{"compound": "orthorhombic caesium calcium iodide", "method": "r2SCAN+rVV10", "per-axis rms displacement of Cs atoms from equilibrium at 298 K [Å]": 0.218, "per-axis rms displacement of Ca atoms from equilibrium at 298 K [Å]": 0.140, "per-axis rms displacement of I atoms from equilibrium at 298 K [Å]": 0.193}
{"compound": "chalcopyrite cadmium germanium diarsenide", "space_group": "I-42d, tetragonal", "method": "r2SCAN+rVV10", "mean coefficient of linear thermal expansion at 100 K [ppm/°C]": 2.8, "mean coefficient of linear thermal expansion at 200 K [ppm/°C]": 5.4, "mean coefficient of linear thermal expansion at 300 K [ppm/°C]": 6.1, "mean coefficient of linear thermal expansion at 400 K [ppm/°C]": 6.4, "mean coefficient of linear thermal expansion at 500 K [ppm/°C]": 6.5, "mean coefficient of linear thermal expansion at 700 K [ppm/°C]": 6.7}
{"compound": "MgCu2-type BaPd2", "method": "DFT (r2SCAN)", "most intense Raman peak [cm⁻¹]": 108}
{"compound": "C10H8AgClN2", "space_group": "C2/c, monoclinic", "method": "r2SCAN with spin–orbit coupling", "intrinsic S at 900 K [μV K⁻¹]": 790}
{"compound": "AgI", "space_group": "F-43m", "method": "r2SCAN+rVV10", "remark": "without LO-TO splitting", "ω_max(Γ) [cm⁻¹]": 104, "measured": "AgI (P63mc): highest zone-centre phonon 112 cm⁻¹ (nanostructure, Raman scattering)"}
{"compound": "Sr2CuO3", "space_group": "Immm", "system": "at 300 K", "method": "DFT (r2SCAN)", "phonon frequency at which cumulative κ_lat reaches 50% of the total [cm⁻¹]": 75, "phonon frequency at which cumulative κ_lat reaches 90% of the total [cm⁻¹]": 212}
{"compound": "ZnBeS2", "space_group": "R3m, rhombohedral", "method": "DFT (r2SCAN)", "n (E ⊥ c)": 2.267, "n (E ∥ c)": 2.296}
{"compound": "ZnMnF4", "space_group": "Pnc2, orthorhombic", "method": "r2SCAN+U and HSE06", "remark": "signs depend on the cell's orientation", "piezo coefficient d15 [pC/N]": -13.6, "piezo coefficient d24 [pC/N]": -2.5, "piezo coefficient d31 [pC/N]": -0.5, "piezo coefficient d32 [pC/N]": 3.1, "piezo coefficient d33 [pC/N]": -4.1}
{"compound": "Ba2InNbO6 (barium indium niobate)", "space_group": "Fm-3m, cubic", "system": "hole-type charge carriers", "method": "r2SCAN with spin–orbit coupling", "Seebeck coefficient α for a doping density of 1e+18/cm³ at 300 K [μV K⁻¹]": 748, "Seebeck coefficient α for a doping density of 1e+19/cm³ at 300 K [μV K⁻¹]": 550, "Seebeck coefficient α for a doping density of 1e+20/cm³ at 300 K [μV K⁻¹]": 354, "Seebeck coefficient α for a doping density of 1e+21/cm³ at 300 K [μV K⁻¹]": 166}
{"compound": "Ba2VSe4", "space_group": "P21/m, monoclinic", "system": "T = 300 K", "method": "r2SCAN+rVV10", "phonon frequency at which cumulative κ_lat reaches 50% of the total [cm⁻¹]": 34, "phonon frequency at which cumulative κ_lat reaches 90% of the total [cm⁻¹]": 140}
{"compound": "stibioclaudetite (SbAsO3)", "space_group": "P21/c", "system": "at 300 K", "method": "r2SCAN+rVV10", "phonon thermal conductivity along the a axis [W m⁻¹ K⁻¹]": 3.5, "phonon thermal conductivity along b [W m⁻¹ K⁻¹]": 1.4, "c-axis lattice thermal conductivity [W m⁻¹ K⁻¹]": 3.0}
{"compound": "CoBO3", "space_group": "R-3c", "method": "r2SCAN+U", "average vibrational frequency of the cobalt atoms [cm⁻¹]": 343, "average vibrational frequency of the boron atoms [cm⁻¹]": 895, "average vibrational frequency of the oxygen atoms [cm⁻¹]": 596}
{"compound": "SrZnO2 (strontium zincate)", "space_group": "R-3m, rhombohedral", "system": "T = 600 K", "method": "DFT (r2SCAN)", "frequency at which the normalised accumulated lattice thermal conductivity for 100 nm crystallites reaches 50% [cm⁻¹]": 65, "frequency at which the normalised accumulated lattice thermal conductivity for 100 nm crystallites reaches 90% [cm⁻¹]": 155}
{"compound": "CoMoTeO6", "space_group": "P21212", "method": "r2SCAN+U+rVV10 and HSE06", "remark": "signs depend on the cell's orientation", "piezoelectric tensor component e14 [C m⁻²]": 0.03, "piezoelectric tensor component e25 [C m⁻²]": 0.13, "piezoelectric tensor component e36 [C m⁻²]": 0.07}
{"compound": "CaRu2As2", "space_group": "I4/mmm, tetragonal", "method": "DFT (r2SCAN)", "average on-site IFC (Ca) [N/m]": 52, "average on-site IFC (Ru) [N/m]": 225, "average on-site IFC (As) [N/m]": 202}
{"compound": "CuRhAsO6", "space_group": "P-31c, trigonal", "method": "DFT (r2SCAN)", "mean vibrational frequency [cm⁻¹]": 391, "first-moment Debye temperature [K]": 750, "max. phononic bandgap width [cm⁻¹]": 37, "zero-point energy [meV/atom]": 72.7, "specific heat cv at 298 K [J/(g K)]": 0.487}